Calculated properties

Formula, Space group, Case, Theory, Result, measured
TbOsPO, P4/nmm, -, PBEsol, PBEsol (∂P/∂T)_V at 300 K 2.58 MPa/K; magnitude of the average linear CTE at 300 K from PBEsol 7.1 10⁻⁶/K, -
rock salt CaTe, Fm-3m, -, r²SCAN, cell volume per atom 32.5 Å³ per atom, volume = 31.93 Å³/atom (diffraction)
MgHgO2, R-3m, "temperature: 300, bands: hse06, carriers: holes, doping: 19", strained cells' stresses (r2SCAN), longitudinal modulus used as AMSET input 147 GPa, -
L-SbOF, Pnma, -, the Bethe-Salpeter equation (on r2SCAN's bands), BSE binding energy of the lowest singlet exciton 0.505 eV; energy separation from S_1 to the first bright excitonic state 38 meV; energy of the first non-dark singlet exciton relative to the lowest singlet 38 meV; exciton singlet–triplet splitting 582.5 meV, -
NiAs-type TiTe, -, no spin, r2SCAN+rVV10, formation energy per atom -0.71 eV atom⁻¹, -
IrTe2, P-3m1, -, r2SCAN+D4, ρ 10.14 g/cm3; electronic DOS g(E_F) 0.57 per eV per atom, density = 10.3 g/cm³ (X-ray density)
Zn4SeS3, P-43m, -, r²SCAN, net magnetic moment μ 0.00 μB per atom, -
MoTcCH, P3m1, -, r²SCAN, net magnetic moment μ 0.00 μB per atom, -
Y2Au2Bi, P42/mnm, -, "a learned potential, quasi-harmonic to first order, on a structure that the potential relaxed and DFT didn't", average linear thermal expansion coefficient at 300 K (machine-learning potential) 14.1 10⁻⁶/K; mean Grüneisen constant at 300 K using a machine-learned force field 2.11; thermal pressure coefficient at 300 K from a machine-learning potential 3.64 MPa/K; α_a(300 K) from a machine-learned interatomic potential 10.2 10⁻⁶/K; linear thermal expansion coefficient along the b axis at 300 K from a machine-learned potential 10.2 10⁻⁶/K; thermal expansion coefficient along the c axis at 300 K from a machine-learned potential 21.9 10⁻⁶/K, -
YSeCl, Pnma, -, the Bethe-Salpeter equation (on r2SCAN's bands), BSE binding energy of the lowest singlet exciton 0.380 eV; exciton singlet–triplet splitting 110.4 meV, -
Pb2SnF6, Pmc21, -, r²SCAN, clamped-ion dielectric permittivity ε(∞) 3.50, -
SrZrWN3, P3m1, -, PBEsol, ρ 9.07 g/cm3; electronic DOS g(E_F) 0.35 per eV per atom, -
ZrNi2Ga5, I4/mmm, -, r²SCAN, lowest principal value of ρ_e-ph at 300 K from the r2SCAN functional 18.28 μΩ-cm; resistivity anisotropy ρ_max/ρ_min (r2SCAN) 1.68; phonon-limited resistivity at 77 K from the Ziman formula (r2SCAN) 3.51 μΩ-cm; temperature coefficient of the phonon-limited resistivity at 300 K in r2SCAN 0.358 % per K; Drude transport lifetime τ_tr at T = 300 K 12.0 fs; Drude plasma frequency calculated with r2SCAN 4.39 eV, -
NbO2F, Pmma, -, "r2SCAN, harmonic", "frequency of the lowest-lying optic mode at the Brillouin-zone centre (r²SCAN, imaginary taken as negative) -84 cm⁻¹; r2SCAN frequency of the highest-lying Γ phonon before the LO-TO correction 940 cm⁻¹; r2SCAN minimum phonon frequency ω_min over cell-doubling modes (< 0 if imaginary) -61 cm⁻¹; r2SCAN imaginary soft-mode frequency (most negative value, 0 if none) -84 cm⁻¹; highest r2SCAN phonon frequency 1018 cm⁻¹", -
ZnPt(CN)4, I-4m2, -, "r2SCAN, of the electrons alone, at long wavelengths", refractive index n 1.714; birefringence 0.227, -
beta-VO(PO4), -, -, r²SCAN, ρ 3.23 g/cm3; energy of cohesion 5.61 eV atom⁻¹, -